formula; space group; case; method; remark; result; measured
BiInO3; Pna21; -; Slack's formula on r2SCAN's elastic constants; -; lattice thermal conductivity at 300 K from the Slack model 2.64 W/(m·K); -
orthorhombic Pt₂Sc₇Te₂; Imm2, no. 44; -; r2SCAN+rVV10; the magnetic order is undecided; "site magnetic moment (max.) 0.12 Bohr magnetons; magnetic polarization J 0.03 T; magnitude of the spin polarization at the Fermi level 7 %"; -
orthorhombic HfSc₂N₃; Immm, no. 71; temperature: 300; r²SCAN; -; "proportion of heat-carrying phonon scattering due to four-phonon interactions in an r2SCAN BTE calculation at 300 K 4.0 %; phonon mean free path at which the normalized cumulative κ_L reaches 0.5 (BTE with r2SCAN, T = 300 K) 123.6 nm"; -
hexagonal In₃Sc₁₀Te₃; P-62m, no. 189; -; r2SCAN+rVV10; -; bulk modulus B 75 GPa; -
orthorhombic Co₂FeO₄ (iron cobaltite); Imma, no. 74; -; r2SCAN+U; -; theoretical lowest direct bandgap 1.51 eV; -
tetragonal Ta₃Te₂; I4/mmm, no. 139; -; r²SCAN; -; bulk modulus B 53 GPa; -
sulvanite-type copper tantalum telluride; -; -; HSE; -; theoretical E_g 1.73 eV; -
HfTi2C; Cmmm; -; r²SCAN; -; magnetization M 0.00 μ_B/atom; -
tetragonal Sn₂CdBeP₄; I-4, no. 82; -; r2SCAN+rVV10; -; "ρ 4.49 g/cc; E_hull (compound itself excluded from the hull) 24 meV/atom; cohesion energy 3.50 eV per atom"; -
rhombohedral Lu₄Ba₃O₉; R3, no. 146; -; HSE; -; "theoretical lowest direct bandgap 5.07 eV; ρ 8.03 g/cc; E_hull (compound itself excluded from the hull) -9 meV/atom"; band gap = 5.64 eV (powder, diffuse reflectance)
tetragonal BeSiP₂; I-42d, no. 122; carriers: electrons; PBEsol, with the gap widened to HSE06's; -; "high-frequency dielectric constant with the band gap corrected to the HSE06 value 8.5; static dielectric constant ε_0 with a scissor correction to the HSE06 gap 9.6"; -
hexagonal ordered GaSe₀.₅S₀.₅; P-6m2, no. 187; -; G0W0 with spin-orbit coupling; -; theoretical E_g 2.43 eV; -
monoclinic Fe₂P₂O₇ (iron(II) pyrophosphate); P2₁/c, no. 14; -; Boltzmann equation in r2SCAN+U; without scattering by spins; "κ_lat anisotropy ratio (max/min) at 300 K from BTE calculations using r2SCAN with a Hubbard U correction 1.33; κ_lat along the lowest-conductivity axis (T = 300 K, BTE, r²SCAN+U) 2.62 W/(m·K); average lattice thermal conductivity at 300 K (r2SCAN+U) 2.94 W/(m·K)"; -
cubic InBa₃O; Pm-3m, no. 221; -; r²SCAN; the magnetic order is undecided; magnetization M 0.00 μ_B/atom; -
Ca2Ni3O8; C2/m; -; r2SCAN+U; -; heat of formation -1.59 eV per atom; -
HfNb2P; Cmcm; -; Ziman's formula (on r2SCAN's electron-phonon coupling, with PBEsol's spin-orbit correction); -; (1/ρ)(dρ/dT) of the phonon-limited resistivity at 300 K in r2SCAN with any SOC correction 0.376 % per K; -
tetragonal NdSrSi₄; I-4m2, no. 119; -; r2SCAN with the coupling to phonons; -; Sommerfeld coefficient γ (r2SCAN, SOC-corrected where applicable) 7.58 mJ/(mol K²); -
tetragonal Ga₂Te₅ (digallium pentatelluride); I4/m, no. 87; -; r2SCAN+rVV10; -; "ρ 5.87 g/cc; E_hull (compound itself excluded from the hull) -15 meV/atom; cohesion energy 2.94 eV per atom"; density = 5.85 g/cm³ (tetragonal, single crystal, directly measured density)
SrGe(PO4)2; C2/m; -; r²SCAN; -; "G 60 GPa; Young's modulus 147 GPa"; -
ErFe4Al8; I4/mmm; -; r²SCAN; -; "ρ 5.35 g/cc; E_hull (compound itself excluded from the hull) -28 meV/atom; electronic DOS g(E_F) 0.46 per eV per atom"; -
trigonal In₂Ca₂S₅; P-3m1, no. 164; -; r²SCAN; -; bulk modulus B 32 GPa; -
tetragonal Nb₄BaO₅F; P4/mmm, no. 123; -; r²SCAN; "without scattering by electrons; metallic, and in good metals electrons carry most of the heat; the lattice part leaves out scattering by electrons, so may be too high"; "BTE-calculated LTC along the a axis at 300 K using r2SCAN 11.13 W/(m·K); b-axis κ_l at T = 300 K obtained by solving the BTE with the r²SCAN functional 11.13 W/(m·K); lattice thermal conductivity κ_L in the c direction at 300 K from the phonon BTE with the r2SCAN functional 5.12 W/(m·K); direction-averaged phonon thermal conductivity of the isotopically pure crystal at 300 K from the Boltzmann transport equation with r2SCAN 9.19 W/(m·K); lattice thermal conductivity along the most conductive direction at 300 K (BTE, r2SCAN) 11.13 W/(m·K)"; -
monoclinic Ti₃Cr₅Li₄O₁₆; P2/m, no. 10; -; r2SCAN+U; -; bulk modulus B 138 GPa; -
La2Sn2O7; P-1; -; r²SCAN; -; V/N 14.8 Å³ per atom; -